Ba$_{2}$SrTi$_{3}$O$_{9}$ (Amm2) by DFT-PBEsol -> average volume per atom 12.4 Å^3/atom
MgScS$_{2}$I (I$\bar{4}$m2), +1.5% biaxial strain in the (001) plane by DFT (r2SCAN) -> lattice constant a 4.333 angstrom, c 14.51 angstrom, D$_{calc}$ 3.173 g/cm^3, average distance from each atom to its closest neighbor 2.564 angstrom, shortest S–neighbor distance in the first coordination shell 2.426 angstrom, maximum distance from S to its first-shell neighbors 2.477 angstrom
NiCo$_{3}$Si$_{8}$ (Cmmm) by r2SCAN+rVV10 -> DOS near E$_{F}$ (about ±0.4 eV) 0.247 states/eV per atom
VCoSi (Pnma) by DFT-PBEsol -> lattice constant a 5.906 angstrom, length of lattice vector b 3.533 angstrom, c 6.770 angstrom, D$_{calc}$ 6.487 g/cm^3, average distance from each atom to its closest neighbor 2.317 angstrom; vs measured: a = 5.954, b = 3.596, c = 6.856 Å (293 K, diffraction, on the paper's own axes)
ordered Mg$_{0.375}$Zn$_{0.625}$Te (Pm) by DFT (r2SCAN) (remark: doubtful: it includes the strain energy of another functional's geometry) -> ΔH$_{f}$ -0.68 eV/atom
PdNi (R-3m) by r2SCAN+rVV10 -> magnetic moment per atom 0.59 Bohr magnetons per atom
silicon dicarbide (P$\bar{3}$m1), -0.5% biaxial strain in the (0001) plane by non-SCC DFTB (tight binding) -> average volume per atom 9.3 Å^3/atom
barium metasilicate (Amm2) by DFT-PBEsol -> maximum distance from O to its first-shell neighbors 1.761 angstrom
V2Mn9FeO16 (C2/m) by DFT (r2SCAN) -> maximum local spin moment 4.490 μ_B
NbZrCN (R3m), at 2.5 GPa by LAK -> DOS near E$_{F}$ (about ±0.2 eV) 0.318 states/eV per atom, Fermi velocity averaged over the Fermi surface 6.802 10⁵ m/s
ZnHgSeTe (Pmm2), -0.5% biaxial strain in the (100) plane by Stillinger-Weber (force field) -> average volume per atom 27.9 Å^3/atom
Ca$_{2}$SnSb (Amm2), +1.6% biaxial strain in the (010) plane by DFT-PBEsol -> maximum distance from Ca to its first-shell neighbors 3.259 angstrom, perpendicular strain ε$_{⊥}$ along the (010) normal -1.015 %
rock salt zinc monoxide, +2% uniaxial strain along [110], other dimensions held by GW (G₀W₀@PBE) -> calculated bandgap 2.16 eV; vs measured: unstrained ZnO (hexagonal): band gap = 3.2 eV (300 K, direct)
Ba2BiSbO6 (R-3) by PBE+D3 -> ΔH$_{f}$ -1.99 eV/atom
AlB2-type magnesium diboride (P6/mmm), +3% uniaxial strain along [1-100] by DFT-PBE -> wavenumber of the lowest-lying optical phonon at the Brillouin zone centre (negative if imaginary) 315.9 1/cm
δ-HAlO$_{2}$ (Pmn2$_{1}$) by B3LYP -> calculated direct gap E$_{g}$,dir 8.458 eV